Calculated properties

At the r2SCAN level, ScV2Fe9 (space group R-3m) shows a product of resistivity and electron mean free path along the least favourable axis of 30.3 ×10⁻¹⁶ Ω m² and a transport spin polarization of 64 %.
According to r2SCAN+rVV10, Ca2Zn2I (space group P63/mmc) has an atomic volume of 27.2 Å³/atom.
According to r2SCAN+rVV10, FrLiAt2 (space group P4/nmm) has a closest Li–At contact distance of 2.79 angstrom and a closest Fr–At contact distance of 3.94 angstrom.
According to r2SCAN, Sr2Zn3Ga4Sn (space group P-4m2) has an Im ε_inter at ħω = 3 eV of 20 and an Im ε_inter at ħω = 5 eV of 5.3.
At the r2SCAN level, Sc4CO (space group Imma) shows a Sc 3d projected DOS at the Fermi level (states/eV per Sc atom) of 0.94, a C 2p projected DOS at the Fermi level (states/eV per C atom) of 0.059 and an O 2p projected DOS at the Fermi level (states/eV per O atom) of 0.025.
According to r2SCAN, Ba3PdIn3Sn2 (space group P-62m) has a N(EF) including spin-orbit coupling of 0.58 per eV per atom.
At the r2SCAN level, Ca2Ag3Al4Sn (space group P-4m2) shows a Vzz at the Ca nucleus of 1.76 ×10²¹ V/m², a η of the EFG at Ca of 0.32, an absolute value of the nuclear quadrupole coupling constant of calcium of 1.74 MHz, a max. NQR freq. (Ca) of 0.369 MHz, a Vzz at the Sn nucleus of -7.01 ×10²¹ V/m² and a η of the EFG at Sn of 0.00.
According to r2SCAN, ZrPt2Zn2 (space group P21/m) has a mean imaginary part of the interband dielectric function from 800 to 2500 nm of 30.
According to r2SCAN, BaSrPd (space group Imma) has an ε′(633 nm) of -3.9 and a dielectric loss factor ε″ at 633 nm wavelength of 8.8.
At the HSE06 level, Na2Cu(C5O5)2·6H2O (space group P-1) shows a max. abs. magnetic moment per Cu atom (within atomic spheres) of 0.78 μ_B.
According to r2SCAN+rVV10, Sn4SbAsTe2 (space group P2/m) has an absorption cross section per particle volume (C_abs/V) for a small sphere immersed in water, 400 to 700 nm of 7.9 μm²/μm³ and an absorption cross section per particle volume (C_abs/V) for a small sphere immersed in water, 700 to 1350 nm of 2.9 μm²/μm³.
At the r2SCAN+U level, Zn2FeV3O11 (space group P-1) shows a bulk-to-shear modulus ratio of 3.32, a longitudinal sound velocity of 6.70 km/s, a shear-wave speed cs of 3.11 km/s, an average sound velocity of 3.50 km/s, a Debye temp. of 453 K and a minimum lattice thermal conductivity of 1.4 W/m·K.
At the r2SCAN level, Ni2FeSi (space group P4/mmm) shows an unscreened intraband plasma energy of 1.75 eV, a lowest bare plasma energy over all polarisations of 1.30 eV, a lowest volume plasmon energy Ep of 19.62 eV, a localized surface plasmon resonance quality factor −ε1/ε2 at 633 nm of 0.14, a fraction of incident sunlight absorbed by an opaque specimen of 37 % and a T_vis of a 10 nm film of 14 %.
According to r2SCAN, FeCoPt2 (space group P4/mmm) has a C11 of 290 GPa, a C12 of 207 GPa, a C13 of 170 GPa, a C33 of 331 GPa, a C44 of 117 GPa and a C66 of 180 GPa.
At the r2SCAN level, Gd2Ir3Ge5 (space group Ibam) shows a product of resistivity and electron mean free path along the least favourable axis of 38.3 ×10⁻¹⁶ Ω m².
At the r2SCAN level, La4Ni2Al5 (space group P2/m) shows an average Bader charge of La of 1.19 e, an average Bader charge of Ni of -1.12 e and an average Bader charge of Al of -0.51 e.
According to r2SCAN, TaFe5 (space group Cmmm) has a spectral reflectance R(λ) at 450 nm of 54 %, a spectral reflectance R(λ) at 550 nm of 56 %, a spectral reflectance R(λ) at 633 nm of 59 % and a spectral reflectance R(λ) at 650 nm of 59 %.
At the r2SCAN level, Ba5Nb3O3F20 (space group P6_3/m) shows a 2p orbital population per F atom (occupied states) of 5.6 and a centroid of the occupied F 2p PDOS (E_VBM = 0) of -1.90 eV.
At the r2SCAN level, Ag7SnSe6 (space group R3) shows an Ag 4d projected DOS at the Fermi level (states/eV per Ag atom) of 0.29, a Sn 5s projected DOS at the Fermi level (states/eV per Sn atom) of 0.024, a Sn 5p projected DOS at the Fermi level (states/eV per Sn atom) of 0.065 and a Se 4p projected DOS at the Fermi level (states/eV per Se atom) of 1.17.
According to r2SCAN, NaTbP4O12 (space group P2_1/c) has an atomic volume of 12.6 Å³/atom. Experiment gives it a volume of 12.68 Å³/atom (296 K, diffraction).
At the r2SCAN shifted to the HSE06 gap level, Ra3P6O6N8 (space group P-3) shows a refractive index for 589 nm light polarised normal to the c axis of 1.90 and an index of refraction for c-polarized light (589 nm) of 1.89.
At the r2SCAN level, Ca3Ce2TiAs6 (space group C2/m) shows an atomic volume of 24.8 Å³/atom.
At the r2SCAN+rVV10 level, Y8PTe3Se3 (space group R-3m) shows an Im ε_inter at ħω = 0.5 eV of 72, an Im ε_inter at ħω = 0.75 eV of 34, an Im ε_inter at ħω = 1 eV of 23, an Im ε_inter at ħω = 1.25 eV of 15, an Im ε_inter at ħω = 1.5 eV of 14 and an Im ε_inter at ħω = 2 eV of 8.9.
At the r2SCAN+rVV10 level, Mg2SnBi (space group P4/mmm) shows an average Bader charge of Mg of 1.45 e, an average Bader charge of Sn of -1.41 e and an average Bader charge of Bi of -1.48 e.